In the lab, LuFe2O4 (charge-ordered layered rhombohedral-derived, R-3m) shows a saturation moment per atom of 0.4143 μB (magnetisation). Within GGA-PBE, LuFe2O4 (C2/m, No. 12) is found to have a magnetic moment of 0.00 μB/atom. Sr2MgReO6 (Fm-3m, No. 225) ([001], [110] shear strain component = +4.5%) was studied in GGA-PBE, where its magnetic moment equals 0.10 μB/atom. Mo2IrCo (P3m1, No. 156) was studied in r²SCAN, where its magnetic moment equals 0.34 μB/atom. Cr5S8 (P-3m1, No. 164) (at 2 gigapascals) was studied in GGA-PBE, where its magnetic moment equals 0.99 μB/atom.